{"formula": "Mn₄Pt₂CuAg", "sg": "C222", "case": "(001)-plane biaxial strain: +1%", "xc": "DFT (PBEsol)", "volume per atom [Å³/atom]": 13.8}
{"formula": "Ir₄Cu", "sg": "I4/m", "xc": "MACE-MPA-0 (machine-learned potential)", "volume per atom [Å³/atom]": 13.9}
{"formula": "ZrMo₂SnS₈", "sg": "P2/m", "case": "under 4 GPa", "xc": "GFN1-xTB (tight binding)", "volume per atom [Å³/atom]": 17.2}
{"formula": "Cs₂KYBr₆", "sg": "Fm3̄m", "case": "(001)-plane biaxial strain: +3.6%", "xc": "HSE06 hybrid DFT", "volume per atom [Å³/atom]": 44.4}
{"formula": "ScInAlN3", "sg": "P3m1", "case": "-2.4% uniaxial strain along [0001]", "xc": "r2SCAN meta-GGA", "volume per atom [Å³/atom]": 13.4}
{"formula": "N₃Cl", "sg": "Cmc2₁", "case": "under 1 GPa", "xc": "HSE06+D3", "volume per atom [Å³/atom]": 16.7}
{"formula": "CoNi₃Ge₂", "sg": "P4mm", "xc": "PET-OMat-S (machine-learned potential)", "volume per atom [Å³/atom]": 12.3}
{"formula": "Ti6RuTeSe", "sg": "P-6", "xc": "r2SCAN meta-GGA", "volume per atom [Å³/atom]": 16.9}
{"formula": "Sc₂AuIn₈", "sg": "P4/mmm", "xc": "r2SCAN meta-GGA", "volume per atom [Å³/atom]": 23.1}
{"formula": "PbHg₂BeTe₄", "sg": "R3m", "xc": "r2SCAN meta-GGA", "volume per atom [Å³/atom]": 34.6}
{"formula": "CTe₂", "sg": "R3̄c", "case": "under 1 GPa", "xc": "r2SCAN+D3(BJ)", "volume per atom [Å³/atom]": 31.1}
{"formula": "Sc₈Sn₄TeSe₃", "sg": "R3̄m", "xc": "r2SCAN meta-GGA", "volume per atom [Å³/atom]": 23.7}
{"formula": "CsRbTeSe", "sg": "P3m1", "xc": "sX-LDA", "volume per atom [Å³/atom]": 42.0}
{"formula": "SiO₂", "sg": "Cc", "xc": "non-SCC DFTB (tight binding)", "volume per atom [Å³/atom]": 14.3, "experimental value": "volume 14.74 Å³/atom (diffraction)"}
{"formula": "InGaAl₈As₄P₆", "sg": "Pm", "case": "(001)-plane biaxial strain: +1.5%", "xc": "r2SCAN meta-GGA", "volume per atom [Å³/atom]": 22.4}
{"formula": "C₅H₄N₂O₂", "sg": "P2₁/m", "case": "under 2 GPa", "xc": "r2SCAN+rVV10", "volume per atom [Å³/atom]": 8.6, "experimental value": "C5H4N2O2 (P21/m) at ambient pressure: volume 10.17 Å³/atom (293 K, diffraction)"}
{"formula": "CsKNa₂Te₂", "sg": "I4̄m2", "xc": "DFT (PBEsol)", "volume per atom [Å³/atom]": 36.7}
{"formula": "BaAuLiGe₂", "sg": "I4̄m2", "xc": "TM", "volume per atom [Å³/atom]": 21.6}
{"formula": "2H delafossite CuAlO₂", "case": "(101̄0)-plane biaxial strain: +1.5%", "xc": "rigid-ion Morse (force field)", "volume per atom [Å³/atom]": 10.1, "experimental value": "unstrained CuAlO2 (P63/mmc): volume 9.99 Å³/atom (diffraction)"}
{"formula": "Pt₂Al", "sg": "Pnma", "case": "(010)-plane biaxial strain: +1.2%", "xc": "r2SCAN meta-GGA", "volume per atom [Å³/atom]": 14.8}
{"formula": "ordered Zn₀.₅Mg₀.₅Se", "sg": "Pmc2₁", "xc": "DFT (PBEsol)", "volume per atom [Å³/atom]": 24.3}
{"formula": "AgAuNiIn", "sg": "P3m1", "xc": "r2SCAN meta-GGA", "volume per atom [Å³/atom]": 17.0}
{"formula": "KMgPO4", "sg": "P21/c", "xc": "SG4", "volume per atom [Å³/atom]": 14.9}
{"formula": "As₅SbS₄Te₅", "sg": "P3m1", "xc": "rev-vdW-DF2", "volume per atom [Å³/atom]": 25.0}
{"formula": "LiNCO", "sg": "R3m", "xc": "OFR2", "volume per atom [Å³/atom]": 10.5}
{"formula": "K₂CdGeO₄", "sg": "I4̄", "xc": "r2SCAN meta-GGA", "volume per atom [Å³/atom]": 16.7}
{"formula": "Ba₂FeTaO₆", "sg": "P4/mmm", "xc": "MACE-MPA-0 (machine-learned potential)", "remark": "not the ground state", "volume per atom [Å³/atom]": 13.9}
{"formula": "La₂HfRh₄Ge₃", "sg": "P4̄m2", "case": "(100)-plane biaxial strain: -1%", "xc": "MACE-MPA-0 (machine-learned potential)", "volume per atom [Å³/atom]": 19.4}
{"formula": "Pt₃In₂", "sg": "P6₃/mmc", "xc": "DFT (PBEsol)", "volume per atom [Å³/atom]": 18.5}
{"formula": "In₃Al₂Ga₂Sb₂As₅", "sg": "Cm", "xc": "PET-OMat-S (machine-learned potential)", "volume per atom [Å³/atom]": 27.8}
{"formula": "Cs4MgCdSn2", "sg": "C2/m", "case": "C2/m order with 33% unlike pairs", "xc": "r2SCAN meta-GGA", "volume per atom [Å³/atom]": 47.3}
{"formula": "Na₂LaBiSe₄", "sg": "P2/m", "xc": "PET-MAD-S 1.6 (machine-learned potential)", "volume per atom [Å³/atom]": 27.7}